tetragonal platinum(II) sulfide; r2SCAN; atomic volume: 18.7 Å3/atom; vs measured: volume = 18.36 Å³/atom (diffraction)
Ba<sub>3</sub>SnS<sub>4</sub> (#25), at a pressure of 2 GPa; r2SCAN; crystallographic density D<sub>x</sub>: 4.704 g cm⁻³; mean nearest-neighbour (NN) spacing: 2.904 Å; min. Sn–1NN distance: 2.597 Å; first-shell Sn bond distance (max.): 2.784 Å; relative volume change: -7.399 %
CaRhPtO<sub>6</sub> (#149); HSE06; incompressibility: 110 GPa
CaMgPH (#166), under biaxial strain of +2% in the (11-20) plane; HSE06; calculated energy band gap: 2.09 eV
ScTa2Zn6 (P6/mmm); TM; atomic volume: 15.3 Å3/atom
BaAu2Cu3 (P6/mmm); HSE06; heat of formation: -0.25 eV/atom
ordered ZrS<sub>1.5</sub>Te<sub>0.5</sub> (#156); r2SCAN+rVV10; heat of formation: -1.66 eV/atom
NiAs-type titanium monoselenide (#194), under biaxial strain of +1% in the (11-20) plane; LDA (remark: without LO-TO splitting); ω<sub>max</sub>(Γ): 275 cm-1
Nb<sub>5</sub>Fe (#123); MACE-MPA-0 (machine-learned potential) (remark: without LO-TO splitting); ω<sub>max</sub>(Γ): 235 cm-1
NaLiSeO<sub>4</sub> (#82); PBEsol (remark: without LO-TO splitting); ω<sub>max</sub>(Γ): 838 cm-1
KLiS (#187); PET-MAD-S 1.6+D3(BJ) (machine-learned potential); atomic volume: 22.4 Å3/atom
CaHfGeO<sub>5</sub> (#15), under biaxial strain of +3% in the (001) plane; PBEsol; low-frequency dielectric constant: 19.8